Task: estimate the MACE-MPA-0 (machine-learned potential) result for tetragonal Mg2HfGa (P4/mmm, no. 123).
Answer: shear modulus (Hill average) 46.79 GPa, Young's modulus (Hill average) 113.4 GPa, elastic constant C11 105.4 GPa, elastic constant C12 56.97 GPa, elastic constant C13 41.39 GPa and elastic constant C33 102.2 GPa

Q: What does PET-OMAD-S+D3(BJ) (machine-learned potential) give for monoclinic GaAlP2 (C2/m, no. 12)?
A: The bulk modulus is 78 GPa.

Q: What does r2SCAN give for PdZn (Pmmn)?
A: The volume is 14.3 Å³/atom.
Measurements on PdZn (P4/mmm) find a volume of 14.06 Å³/atom (diffraction).

Q: What does v2-sregTM give for orthorhombic Fe3CoPtNi7 (Pmmm, no. 47)?
A: The net moment is 1.31 μB/atom.

Task: estimate the SG4 result for tetragonal AgGaS2 (ε_biax = -1.6% in the (100) plane).
Answer: mean electron mass 0.14 m_e

Q: What does PBEsol give for rhombohedral FrCrTe2 (R-3m, no. 166)?
A: The lowest optical phonon at the zone centre (negative if imaginary) is 44.61 cm⁻¹.

Q: What does MACE-MPA-0 (machine-learned potential) give for rhombohedral Pb3CdSnS5 (R3m, no. 160)?
A: The shear modulus (Hill average) is 20.09 GPa, the Young's modulus (Hill average) is 53.64 GPa, the elastic constant C11 is 74.95 GPa, the elastic constant C12 is 42.43 GPa, the elastic constant C13 is 43.62 GPa and the elastic constant C33 is 77.72 GPa.

Q: What does PBEsol give for InAl4N5 (Imm2)?
A: The volume is 11.3 Å³/atom.

Q: What does SOGGA11-X give for triclinic ScBiS3 (P-1, no. 2) (P-1 atomic arrangement with 58% mixed pairs) (remark: doubtful: it includes the strain energy of another functional's geometry)?
A: The energy relative to the P21/m order is 38.43 meV/atom.

Task: estimate the r2SCAN result for cubic Cu2Ge (Fm-3m, no. 225).
Answer: density 7.454 g/cm³, mean distance to the nearest neighbour 2.436 Å, lattice constant a 5.625 Å and mean distance from the Cu site to its 4 nearest neighbours 2.436 Å

Q: What does HSE06 give for PbHg3Te4 (Pm) (remark: doubtful: a label or description may not fit the structure that was computed)?
A: The calculated band gap is 0.00 eV.

Task: estimate the r2SCAN result for tetragonal LaNiCuSi2 (P4/nmm, no. 129) (ε_biax = +1% in the (001) plane).
Answer: strain normal to the (001) plane -0.910 %

Q: What does r2SCAN give for Sn4SiCGe4 (P1) (-1% biaxial strain in the (001) plane)?
A: The lattice constant a is 5.727 Å, the lattice constant b is 6.919 Å, the lattice constant c is 7.092 Å, the density is 5.670 g/cm³, the mean distance to the nearest neighbour is 2.296 Å and the shortest distance from Ge to its first shell of neighbours is 2.404 Å.

Q: What does LDA give for tetragonal Ir6SnGe (P42/mcm, no. 132)?
A: The calculated band gap is 0.00 eV.

Q: What does r2SCAN give for orthorhombic Cu2CoI4 (Fmm2, no. 42)?
A: The calculated band gap is 0.87 eV.

Task: estimate the PBEsol result for NbRh2Zn (Fm-3m).
Answer: energy of formation -0.47 eV/atom